DFT results

TbSbTe (P4/nmm) by r2SCAN+rVV10 => formation energy -1.34 eV/atom
Ti2CaF10 (P21/m) by PBE0 => calculated bandgap 7.30 eV
SrHf15Si16 (Cm) by r²SCAN => volume per atom 17.4 Å3/atom
Ba3Ge2O7 (I4/mmm) by r²SCAN => net spin moment 0.00 μB/atom
delta3-MoN by r²SCAN => elongation of the equilibrium crystal shape 1.07, flatness of the Wulff construction 1, relative area of the most exposed facet family in the Wulff construction 49 %, mean surface energy of the equilibrium morphology 2.38 J/m2, 5 nm particle formation energy -0.326 eV/atom, sphericity of the Wulff shape 0.96
BiPd5Mg2 (Pbam) by r²SCAN => net spin moment 0.00 μB/atom
AgCaF3 (R3c) by r²SCAN => volume per atom 15.5 Å3/atom
Sc3AsSe2 (Immm) by r2SCAN+rVV10 => volume per atom 20.2 Å3/atom
Co2ZnB (C2/m) by r2SCAN+rVV10 => elongation of the equilibrium crystal shape 1.04, flatness of the Wulff construction 1.11, relative area of the most exposed facet family in the Wulff construction 21 %, mean surface energy of the equilibrium morphology 2.404 J/m2, 5 nm particle formation energy 0.053 eV/atom
Co2PO4F (Cc) by r2SCAN+U => net spin moment 0.00 μB/atom
ZrW2O8 (C2/c) by r²SCAN => self-trapped hole level depth 2.04 eV, hole self-trapping energy 0.66 eV
AuGeTe (Pmn21) by r2SCAN+rVV10 => formation energy -0.02 eV/atom
TaNbO5 (Pnma) by r²SCAN => calculated bandgap 2.99 eV
AlZn3Zr2 (R-3m) by r²SCAN => formation energy -0.45 eV/atom
Sc3BO6 (Pnma) by HSE06 => calculated bandgap 6.10 eV
Na4Ge2Te5 (P-1), neutral point defect V(Te) by r2SCAN+rVV10 => net moment change per monovacancy (ΔM_vac) 0.00 Bohr magnetons
Sc8Sb4Se3 (C2/m) by r²SCAN => formation energy -1.24 eV/atom
ZnAg16B15Se32(101) slab (I-4) by r²SCAN => surface energy per unit area 0.31 J/m2
N3SeS4Cl5 (P21/c) by r2SCAN+rVV10 => self-trapped hole level depth 1.77 eV, hole self-trapping energy 0.393 eV
GaInCuAgTe4 (I-4) by r²SCAN => ρ 5.90 g/cm3, E_hull (compound itself excluded from the hull) 6 meV/atom, cohesive energy (E_coh) 2.99 eV/atom
WTiSi (Pnma) by r²SCAN => volume per atom 15.2 Å3/atom
HgRh2Mg3(001) slab (C2/m), slab: large by r²SCAN => r²SCAN adsorption energy of O -0.92 eV
Ga8Gd7PrO24 (Cm) by HSE06 (remark: 4f levels left out) => calculated bandgap 5.66 eV
Hf3MnRu4 (P4/mmm) by r²SCAN => volume per atom 16.1 Å3/atom
GaLaSe2 (Pm) by r2SCAN+rVV10 => formation energy -1.61 eV/atom
perovskite EuLiH3 by r²SCAN => volume per atom 10.3 Å3/atom [lab value: volume 10.87 Å³/atom (diffraction)]
Y5Ge2Sb2(100) slab (Cmce) by r2SCAN+rVV10 => surface energy per unit area 0.89 J/m2
PbCu3O6 (C2/m) by r²SCAN (remark: the magnetic order is undecided) => highest magnetic moment on any atom 0.25 Bohr magnetons, saturation magnetization 0.00 T, abs(P(EF)) 0.00 %, E(lowest non-FM order) − E(FM) -12 meV per magnetic atom
W8Ta2Ti (C2/m) by r²SCAN => r²SCAN adsorption energy of F -1.916 eV
Mg2TeO5 (Cmcm) by HSE06 => calculated Eg^dir 4.31 eV, calculated fundamental gap including spin–orbit effects 4.32 eV, ρ 4.38 g/cm3, E_hull (compound itself excluded from the hull) 32 meV/atom
Pb27RhTi2O33 (P1) by r2SCAN+rVV10 => formation energy -1.41 eV/atom
Pd4Ca2As3 (P-62m) by r²SCAN => formation energy -0.85 eV/atom